Calculated properties

Calculations on Zn2Si2P3Sb (C2) with DFT-r2SCAN yield an average distance from the Zn site to its 4 nearest neighbors of 2.434 angstrom.

Calculations on Ba2NiPt2 (P-3m1) with DFT-HSE06 yield a formation enthalpy of -0.5 eV per atom.

Calculations on Ba2CuAgCd2S5 (Cm) with DFT-PBEsol (remark: doubtful) yield a static relative permittivity of 16.

With DFT-PBEsol, we obtain for MoCo3 (Pm-3m) a net magnetic moment μ of 0.1 μ_B/atom.

With rSCAN, we obtain for Y2Rh4AlGa3 (Amm2) a near-Fermi-level density of states (DOS, window half-width ≈ 0.4 eV) of 0.455 states/eV per atom.

Calculations on alpha-quartz GeO2 (P3121) with DFT-HSE06 yield a mean atomic volume of 14 Å^3/atom. When GeO2 (P3121) is measured, the volume is 13.54 Å³/atom (298 K, diffraction).

With r²SCAN+D4, we obtain for RbK2Cu3As2 (R-3m) an average high-frequency dielectric constant of 7.064 and a long-wavelength index of refraction (isotropic average) of 2.658.

Calculations on WS3 (P4/ncc) with r²SCAN+D3(BJ) yield a mean atomic volume of 24 Å^3/atom.

With DFT-HSE06, we obtain for Ta8AlGaGe2 (P422) (biaxially strained by -2.4% in the (001) plane) a near-Fermi-level density of states (DOS, window half-width ≈ 0.4 eV) of 0.417 states/eV per atom, a total energy per atom referenced to zero strain of 23.34 meV per atom and a mean in-plane stress (negative in compression) of -8.818 GPa.

With DFT-PBEsol, we obtain for BeHgS2 (Cm) a direction-averaged hole mass mh (harmonic mean) of 0.377 m0, a Voigt–Reuss–Hill shear modulus of 32.59 GPa, a Young's modulus (Voigt–Reuss–Hill average) of 85.38 GPa, a Voigt-Reuss-Hill Poisson ratio ν_VRH of 0.310 and a longitudinal acoustic velocity (polycrystalline average) of 4.434 km/s.

With DFT-r2SCAN, we obtain for SrZn2 (Imma) (same cell size and shape as SrAl2) an average distance from each atom to its closest neighbor of 2.922 angstrom and an average distance from the Zn site to its 4 nearest neighbors of 2.813 angstrom.

With DFT-PBEsol, we obtain for LiGaSTe (I212121) (remark: doubtful) an electron band mass of 0.30 m0.

Calculations on Mo3Te5Se (R3) with rev-vdW-DF2 yield a calculated direct band gap of 0.313 eV.

Calculations on HgTe (P42/mnm) (biaxially strained by +1.5% in the (001) plane) with optPBE-vdW yield a total energy per atom referenced to zero strain of 2.167 meV per atom and a mean in-plane stress (negative in compression) of 0.592 GPa.

With DFT-PBEsol, we obtain for Ru7Pd (Im-3m) (same cell size and shape as Fe7Pd) a near-Fermi-level density of states (DOS, window half-width ≈ 0.2 eV) of 1.514 states/eV per atom.

Calculations on Gd3AlC (Pm-3m) (-3.6% biaxial strain in the (001) plane) with SevenNet-0 (machine-learned potential) yield a softest optical mode frequency at q = 0 (negative if unstable) of 42.59 cm^-1.

Calculations on NbAs (I41md) (biaxially strained by -2.4% in the (100) plane) with SOGGA11 yield a softest optical mode frequency at q = 0 (negative if unstable) of 142.5 cm^-1.

Calculations on CdCo2O3 (P3m1) with DFT-HSE06 (remark: not the ground state) yield a bulk modulus B of 127 GPa.

With DFT-r2SCAN, we obtain for Cu4SSeTe2 (P3m1) (+3% biaxial strain in the (10-10) plane) (remark: without LO-TO splitting) a maximum zone-center phonon frequency (no LO-TO splitting) of 265 cm^-1.

Calculations on CaMgAsCl (R-3m) (at a pressure of 3 GPa) with rVV10 yield a calculated energy band gap of 1.9 eV.

With DFT-r2SCAN, we obtain for Pd6CuAu2Zn3 (Cmmm) (at a pressure of 20 GPa) (remark: without LO-TO splitting) a maximum zone-center phonon frequency (no LO-TO splitting) of 267 cm^-1.

With DFT-PBEsol, we obtain for La2OCl (R-3m) an orientationally averaged ρλ figure of merit of 10.86 10⁻¹⁶ Ω m², a resistivity–mean free path product in the basal plane of 10.70 10⁻¹⁶ Ω m², a c-axis resistivity–mean free path product of 11.20 10⁻¹⁶ Ω m², a Voigt-Reuss-Hill Poisson ratio ν_VRH of 0.290, a longitudinal acoustic velocity (polycrystalline average) of 4.563 km/s and a shear sound speed (polycrystalline) of 2.482 km/s.

Calculations on Y2TeSe (P4mm) (on the lattice of In2TeSe) with DFT-r2SCAN yield a calculated energy band gap of 0.0 eV.

With DFT (LDA), we obtain for ScAgGa (Imm2) a mean atomic volume of 17 Å^3/atom.